Computed values

| Crystal | Space group | System | expt. | Method | Remark | Result |
|---|---|---|---|---|---|---|
| titanium tetrabromide | C2/c | +1.2% biaxial strain in the (001) plane | - | DFT (PBE) | - | effective mass of electrons 3.50 m_0 |
| RuPdSi2 | Pmc21 | - | - | DFT (PBE) | - | mass density 7.690 g/cm³; average nearest-neighbour interatomic distance 2.425 angstrom; lattice constant a 3.120 angstrom; cell length b 6.432 angstrom; cell length c 5.674 angstrom; average Ru-site bond length (10 nearest neighbors) 2.653 angstrom |
| Mo3NbC2N2 | Pm | -2.4% biaxial strain in the (010) plane | - | DFT (r2SCAN) | - | lattice constant a 4.910 angstrom; cell length b 2.962 angstrom; cell length c 5.586 angstrom; mass density 8.847 g/cm³; average nearest-neighbour interatomic distance 2.159 angstrom; shortest Nb–neighbor distance in the first coordination shell 2.174 angstrom |
| MgZr2N3Br | P4/mmm | - | - | optB86b-vdW | - | cell volume per atom 14.3 Å³ per atom |
| α-silicon nitride | - | -1.5% biaxial strain in the (0001) plane | Si3N4 (amorphous): electron mass = 0.5 m_e (film, approximate value) | DFT (PBE) | - | effective mass of electrons 0.71 m_0 |
| SrPSe3 | P21/c | +1.5% biaxial strain in the (001) plane, other dimensions held | - | HSE06@PBE | - | theoretical band-gap energy 3.05 eV |
| Ti2La3N3O4 | I-4m2 | -1% uniaxial strain along [110] | - | DFT (PBE) | - | theoretical band-gap energy 1.05 eV |
| CoIrBi2O6 | P4mm | - | - | rev-vdW-DF2 | - | lattice constant a 3.908 angstrom; cell length c 8.038 angstrom; mass density 10.35 g/cm³; average nearest-neighbour interatomic distance 2.057 angstrom |
| SnTiPbSrSe6 | F-43m | - | - | DFT (PBE) | - | formation energy from the elements -0.60 eV atom⁻¹ |
| Zr3Sn | Fm-3m | +4.5% uniaxial strain along [111] | - | DFT (PBEsol) | - | lattice constant a 7.043 angstrom; mass density 7.477 g/cm³; average nearest-neighbour interatomic distance 3.004 angstrom; shortest Sn–neighbor distance in the first coordination shell 3.024 angstrom; longest Sn–X distance (X = first-shell neighbor) 3.126 angstrom; average lateral strain -1.194 % |
| HgCd2MgS4 | Cm | - | - | MACE-MPA-0+D3(BJ) (machine-learned potential) | - | lowest zone-center optical phonon frequency (negative if imaginary) 27.26 1/cm |
| cesium bismuth bromide | P-3m1 | - | - | DFT (r2SCAN) | - | effective mass of electrons 0.42 m_0 |
| SnGeSeTe | - | sheet | - | DFT (PBEsol) | doubtful | ionization potential 4.31 eV |
| TaNb2C3 | P-3m1 | - | - | PET-MAD-S 1.6 (machine-learned potential) | - | modulus of rigidity (Hill average) 130.0 GPa; E_VRH 329.8 GPa; single-crystal elastic constant C11 403.5 GPa; single-crystal elastic constant C12 129.2 GPa; single-crystal elastic constant C13 180.6 GPa; single-crystal elastic constant C33 352.9 GPa |
| Cu2HgAgLa4Sb8 | I-42m | -3% uniaxial strain along [001], other dimensions held | - | DFT (PBE) | doubtful | density of states N(E) averaged over approximately EF ± 0.4 eV 0.221 states/eV per atom; strain energy per atom 6.442 meV/atom |
| yttrium(III) oxide | R-3c | - | Y2O3 (Ia-3): volume = 14.89 Å³/atom (diffraction) | DFT (PBE) | - | cell volume per atom 14.8 Å³ per atom |
| L11 CuNi | - | - | - | RPBE | - | density of states N(E) averaged over approximately EF ± 0.2 eV 0.859 states/eV per atom; mean Fermi speed 3.483 10⁵ m/s |
| 2H-molybdenum ditelluride | - | - | smallest direct gap = 1.06 eV (spectroscopic ellipsometry) | r2SCAN+rVV10 | - | theoretical smallest direct gap 1.082 eV |
| IrRh2Al3 | C2/m | -1.2% biaxial strain in the (001) plane | - | DFT (PBEsol) | - | longest Rh–X distance (X = first-shell neighbor) 2.590 angstrom; strain perpendicular to the (001) plane 0.892 % |
| PbSnSSe | R3m | - | - | B3PW91 | doubtful: the step to a band edge, which was taken from another method's bands, may not hold here | theoretical band-gap energy 0.19 eV |
| ZrNbN2 | P4/mmm | - | - | rev-vdW-DF2 | - | cell volume per atom 11.4 Å³ per atom |
| hafnium titanate | C2/m | - | HfTiO4 (orthorhombic alpha-PbO2 type, disordered, Pbcn): formation enthalpy = -2034 kJ/mol (powder, 298 K, oxide-melt solution calorimetry with tabulated oxide enthalpies) | SevenNet-0+D3(BJ) (machine-learned potential) | - | formation energy from the elements -3.32 eV atom⁻¹ |
| disodium oxide | Pn-3m | on the lattice of Ag2O | - | DFT (LDA) | - | single-crystal elastic constant C11 53.21 GPa; single-crystal elastic constant C12 76.47 GPa; single-crystal elastic constant C44 6.13 GPa |
| GdCo2Ni2B | Cmm2 | - | - | PBE+U | - | lattice constant a 5.000 angstrom; cell length b 8.673 angstrom; cell length c 6.910 angstrom |
| TiYS3 | Pm-3m | - | - | DFT (PBE) | doubtful: it includes the strain energy of another functional's geometry | formation energy from the elements -1.27 eV atom⁻¹ |
| Au2Be | I4/mmm | - | - | DFT (PBEsol) | - | mass density 15.95 g/cm³; average nearest-neighbour interatomic distance 2.497 angstrom; lattice constant a 2.910 angstrom; cell length c 9.908 angstrom; average Be-site bond length (10 nearest neighbors) 2.580 angstrom |
| AlGaScN3 | P3m1 | - | - | GLLB-SC | - | theoretical band-gap energy 3.02 eV |
| Ga3Al4Sb5As2 | R3m | - | - | DFT (PBEsol) | - | cell volume per atom 27.4 Å³ per atom |
| HgPbSSe | P4/mmm | - | - | MACE-MPA-0 (machine-learned potential) | - | K0 43 GPa |
| Ga3Eu3Er2 | P63/mcm | - | - | PBE+U | - | lattice constant a 9.051 angstrom; cell length c 6.617 angstrom |
| NbTi5C3N3 | P3m1 | -1% uniaxial strain along [1-100] | - | MACE-MPA-0 (machine-learned potential) | - | strain energy per atom 1.442 meV/atom; uniaxial stress (tension positive) -4.626 GPa |
| W2S3Se | P-3m1 | - | - | r2SCAN+D3(BJ) | - | formation energy from the elements -0.88 eV atom⁻¹ |